YTaO₄ [P-4m2, no. 115] | GGA-PBEsol | volume: 11.2 Å³ per atom [measured: YTaO4 (P2/c): volume 12.22 Å³/atom (diffraction)]
RbAlO2 [Fd-3m], +2.4% biaxial strain in the (001) plane | GGA-PBEsol | volume: 16.5 Å³ per atom [measured: unstrained RbAlO2 (Fd-3m): volume 15.47 Å³/atom (diffraction)]
monoclinic Se [P2₁/c, no. 14], biaxially strained by -1% in the (001) plane | MACE-MPA-0+D3(BJ) (machine-learned potential) | volume: 31.0 Å³ per atom [measured: unstrained Se (P21/c): volume 28.47 Å³/atom (173 K, diffraction)]
Mg₃Zn₅O₈ [Cm, no. 8] | rigid-ion Morse (force field) | volume: 11.8 Å³ per atom
Cr₃MoO₁₂ [P4mm, no. 99] | PET-OMat-S (machine-learned potential) | volume: 14.9 Å³ per atom
Bi₂Sc₂Se₃Te₃ [Cm, no. 8], under an applied pressure of 6 GPa | PBE+D3(BJ) | volume: 23.9 Å³ per atom
TaRu2Al [P4/mmm] | r²SCAN | volume: 14.5 Å³ per atom
Fe₄Co₂PtNi [C2/m, no. 12], biaxially strained by +2% in the (001) plane | PET-OMat-S (machine-learned potential) | volume: 12.3 Å³ per atom
2H-GaSb | r²SCAN | volume: 28.8 Å³ per atom
ThRh₂Si₂ [I4/mmm, no. 139] | r2SCAN+rVV10 | volume: 16.9 Å³ per atom
TaNbCo₆ [P4/mmm, no. 123], biaxially strained by -2.4% in the (100) plane | GGA-PBE | volume: 11.7 Å³ per atom
HfTa₂WC₄ [R3m, no. 160] | MACE-MPA-0 (machine-learned potential) | volume: 11.2 Å³ per atom